Computed values

We ran HSE06 on orthorhombic Ta$_{3}$AgO$_{8}$ in #72 and found that its calculated E$_{g}$ (direct) is 3.80 eV, its calculated E$_{g}$ (with SOC) is 3.75 eV, its ρ$_{calc}$ is 9.74 g/cm^3 and its energy above the lowest-energy combination of other phases is 21 meV per atom.
We ran HSE06 on tetragonal yttrium thiophosphate in #142 and found that its calculated E$_{g}$ (direct) is 3.26 eV and its calculated E$_{g}$ (with SOC) is 3.23 eV.
When Cu2SnSe2S in Cmc21 is calculated with HSE06+D3, the calculated E$_{g}$ (direct) is 0.70 eV, the calculated E$_{g}$ (with SOC) is 0.68 eV, the ρ$_{calc}$ is 5.64 g/cm^3 and the energy above the lowest-energy combination of other phases is 20 meV per atom.
We ran HSE06+D3 on InGaS3 in Cmc21 and found that its calculated E$_{g}$ (direct) is 3.00 eV, its calculated E$_{g}$ (with SOC) is 2.85 eV, its ρ$_{calc}$ is 4.34 g/cm^3 and its energy above the lowest-energy combination of other phases is -10 meV per atom. When InGaS3 (P61) is measured, the band gap is 2.73 eV (imaging spectroscopic ellipsometry).
We ran HSE06 on monoclinic TiMgDy$_{2}$O$_{6}$ in #14 (remark: 4f levels left out) and found that its calculated E$_{g}$ (direct) is 5.14 eV.
When K2ThO3 in C2/c is calculated with HSE06, the calculated E$_{g}$ (direct) is 5.39 eV.
When monoclinic Ca$_{2}$Ba$_{3}$Si$_{2}$N$_{6}$ in #15 is calculated with HSE06, the calculated E$_{g}$ (direct) is 2.77 eV.
When triclinic SnTi$_{5}$Zn$_{4}$O$_{16}$ in #1 (no spin) is calculated with r²SCANh, the calculated E$_{g}$ (direct) is 3.87 eV and the ρ$_{calc}$ is 5.05 g/cm^3.
When rhombohedral In$_{2}$MgSe$_{2}$S$_{2}$ in #166 is calculated with HSE06, the calculated E$_{g}$ (direct) is 2.13 eV and the calculated E$_{g}$ (with SOC) is 2.08 eV.
We ran HSE06 on tetragonal CdYCaNaF$_{8}$ in #119 and found that its calculated E$_{g}$ (direct) is 7.55 eV.
When monoclinic ordered Mg$_{0.5}$Cd$_{0.5}$GeN$_{2}$ in #7 is calculated with HSE06, the calculated E$_{g}$ (direct) is 3.24 eV, the calculated E$_{g}$ (with SOC) is 3.00 eV, the ρ$_{calc}$ is 5.67 g/cm^3 and the energy above the lowest-energy combination of other phases is 33 meV per atom.
When orthorhombic TaO$_{5}$As in #62 is calculated with HSE06, the calculated E$_{g}$ (direct) is 4.76 eV.
When ZnTa2O6 in Pbcn is calculated with HSE06, the calculated E$_{g}$ (direct) is 5.66 eV, the calculated E$_{g}$ (with SOC) is 5.55 eV, the ρ$_{calc}$ is 8.44 g/cm^3 and the energy above the lowest-energy combination of other phases is -1 meV per atom. Measurements on it find a band gap of 4.36 eV.
We ran HSE06 on double perovskite Ba2ScNbO6 in Fm-3m and found that its calculated E$_{g}$ (direct) is 4.23 eV.
We ran HSE06 on monoclinic LuSeO$_{3}$F in #14 and found that its calculated E$_{g}$ (direct) is 6.14 eV, its calculated E$_{g}$ (with SOC) is 5.92 eV, its ρ$_{calc}$ is 6.72 g/cm^3 and its energy above the lowest-energy combination of other phases is 34 meV per atom.
We ran HSE06 on hexagonal ordered InTe$_{0.5}$S$_{0.5}$ in #187 and found that its calculated E$_{g}$ (direct) is 0.66 eV and its calculated E$_{g}$ (with SOC) is 0.37 eV.
When triclinic BiLaSrBaO$_{6}$ in #2 is calculated with HSE06, the calculated E$_{g}$ (direct) is 3.79 eV and the calculated E$_{g}$ (with SOC) is 3.49 eV.
When stannite-type copper zinc germanium sulfide is calculated with HSE06, the calculated E$_{g}$ (direct) is 1.63 eV. Measurements on it find a band gap of 2.25 eV (stannite, 300 K, direct).
When tetragonal V$_{2}$BiYO$_{8}$ in #119 is calculated with HSE06, the calculated E$_{g}$ (direct) is 4.39 eV and the calculated E$_{g}$ (with SOC) is 3.91 eV. In experiments on Bi0.5Y0.5VO4 (alloy, I41/amd), the band gap is 2.7 eV (diffuse reflectance onset).
We ran HSE06 on Ca3Mg9Al8Si12O48 in C2 and found that its calculated E$_{g}$ (direct) is 7.08 eV.
We ran HSE06 on tetragonal CdKAs in #129 and found that its calculated E$_{g}$ (direct) is 0.84 eV and its calculated E$_{g}$ (with SOC) is 0.74 eV.
When KSnSb in P63mc is calculated with HSE06, the calculated E$_{g}$ (direct) is 0.78 eV and the calculated E$_{g}$ (with SOC) is 0.64 eV. As measured, it has a band gap of 0.54 eV (powder, diffuse reflectance).
We ran HSE06 on trigonal W$_{2}$Zn$_{2}$Na$_{2}$O$_{9}$ in #165 and found that its calculated E$_{g}$ (direct) is 4.35 eV, its calculated E$_{g}$ (with SOC) is 4.30 eV, its ρ$_{calc}$ is 6.35 g/cm^3 and its energy above the lowest-energy combination of other phases is 22 meV per atom.
When HoAsO4 in I41/amd is calculated with HSE06 (remark: 4f levels left out), the calculated E$_{g}$ (direct) is 6.07 eV.
We ran r²SCAN+rVV10 on monoclinic AlLaGe$_{2}$O$_{7}$ in #14 and found that its calculated E$_{g}$ (direct) is 4.50 eV.
We ran HSE06 on pyrochlore bismuth stannate in #227 and found that its calculated E$_{g}$ (direct) is 4.23 eV.
When orthorhombic GaZn$_{2}$O$_{2}$N in #36 is calculated with HSE06, the calculated E$_{g}$ (direct) is 2.64 eV.
We ran HSE06 on tetragonal ordered Mg$_{0.5}$Hg$_{0.25}$Cd$_{0.25}$Se in #121 and found that its calculated E$_{g}$ (direct) is 1.94 eV, its ρ$_{calc}$ is 5.07 g/cm^3 and its energy above the lowest-energy combination of other phases is 9 meV per atom.
We ran HSE06 on KPrCdTe3 in Cmcm (remark: 4f levels left out) and found that its calculated E$_{g}$ (direct) is 2.17 eV.
When Mg2SnGeN4 in Pmn21 is calculated with HSE06, the calculated E$_{g}$ (direct) is 2.76 eV and the calculated E$_{g}$ (with SOC) is 2.76 eV.
We ran HSE06 on orthorhombic indium titanate in #62 and found that its calculated E$_{g}$ (direct) is 3.77 eV.
We ran HSE06 on monoclinic Al$_{2}$InSb$_{3}$ in #9 and found that its calculated E$_{g}$ (direct) is 1.62 eV.